Simulation summary

## Ti3Al [P63/mmc]
SevenNet-0 (machine-learned potential) results
volume: 16.6 Å³ per atom
expt.: volume 16.72 Å³/atom (300 K, diffraction)